Computed values

- cinnabar mercury(II) telluride: DFT-PBEsol volume 30 Å^3/atom; vs experiment: HgTe (F-43m): volume 33.85 Å³/atom (diffraction)
- ordered Sn0.5Ge0.5O2 (Cmmm), under biaxial strain of +1% in the (001) plane: SevenNet-l3i5 (machine-learned potential) volume 11 Å^3/atom
- ordered Ga0.5Al0.5N (R3m), under uniaxial strain of +0.75% in the [11-20] direction: SevenNet-0+D3(BJ) (machine-learned potential) volume 11 Å^3/atom
- cubic diamond (carbon): PBE+D3 volume 6 Å^3/atom; vs experiment: volume 5.67 Å³/atom (313 K, diffraction)